DFT results

## ZnCdP$_{4}$ (zinc cadmium phosphide) [Pc]
r2SCAN results
volume per atom: 21.4 Å³/atom

## intermetallic Au$_{3}$Pd$_{2}$ [Immm]
SevenNet-0 (machine-learned potential) results
volume per atom: 17.1 Å³/atom

## Mg2SnSiN4 [I-42m], -1.5% uniaxial strain along [100]
r²SCAN+D3(BJ) results
volume per atom: 11.9 Å³/atom

## SrIrGe$_{2}$ (strontium iridium germanide) [R$\bar{3}$m]
r2SCAN results
volume per atom: 21.2 Å³/atom

## Ag$_{2}$AlInS$_{2}$Se$_{2}$ [P1]
rev-vdW-DF2 results
volume per atom: 24.9 Å³/atom

## MoVC [P21/m]
r²SCAN+SOC results
volume per atom: 11.7 Å³/atom

## SrPbO$_{2}$ (strontium lead oxide) [Pmmn]
r²SCAN+rVV10 results
volume per atom: 20.8 Å³/atom

## Ba$_{2}$CdO$_{6}$Se [Fm$\bar{3}$m]
r2SCAN results
volume per atom: 13.7 Å³/atom

## GeMg$_{2}$N$_{4}$Si [Pc]
PBEsol results
volume per atom: 11.2 Å³/atom

## ZrTiN$_{2}$ (zirconium titanium nitride) [P$\bar{3}$m1]
r²SCAN+D3(BJ) results
volume per atom: 10.7 Å³/atom

## CdPb$_{3}$S$_{4}$ (cadmium lead sulfide) [Pm$\bar{3}$m]
LDA results
volume per atom: 23.3 Å³/atom

## Ag$_{2}$CuGeS$_{4}$ [I$\bar{4}$]
r²SCAN+SOC results
volume per atom: 20.7 Å³/atom

## KAuSe (potassium gold selenide) [Cmcm]
PBEsol results
volume per atom: 28.9 Å³/atom
expt.: volume = 29.27 Å³/atom (diffraction)

## In$_{2}$N$_{3}$P$_{2}$Sc$_{3}$ [C2/m]
r2SCAN results
volume per atom: 15.7 Å³/atom

## Sr$_{2}$MgP$_{2}$ (strontium magnesium phosphide) [Cmc2$_{1}$]
r2SCAN results
volume per atom: 27.0 Å³/atom

## Ca$_{2}$HgP$_{2}$ (calcium mercury phosphide) [I4/mmm]
SOGGA results
volume per atom: 26.0 Å³/atom

## C$_{3}$SSe$_{2}$Y$_{6}$ [C2/m], pressurized to 1.5 GPa
PBEsol results
volume per atom: 18.9 Å³/atom

## SrPdO$_{3}$ (strontium palladium oxide) [P6$_{3}$22]
SCAN+rVV10 results
volume per atom: 15.1 Å³/atom

## BeO (beryllium oxide) [P4$_{2}$/mnm], uniaxially strained by +1% along [001]
r2SCAN results
volume per atom: 7.2 Å³/atom
expt.: unstrained BeO (P42/mnm): volume = 6.97 Å³/atom (diffraction)

## intermetallic Ir$_{2}$InPb [P4/mmm]
AM05 results
volume per atom: 17.6 Å³/atom

## BeCN$_{2}$ [I$\bar{4}$m2], ε$_{biax}$ = +4.5% in the (001) plane
optB86b-vdW results
volume per atom: 10.2 Å³/atom

## zinc-blende CdTe
MS-PBEl results
volume per atom: 35.6 Å³/atom
expt.: volume = 34.01 Å³/atom (diffraction)

## Mg$_{4}$OTe$_{3}$ [P$\bar{4}$3m]
HSE06 results
volume per atom: 26.2 Å³/atom

## CdN$_{2}$Si [I$\bar{4}$2d]
SOGGA results
volume per atom: 11.7 Å³/atom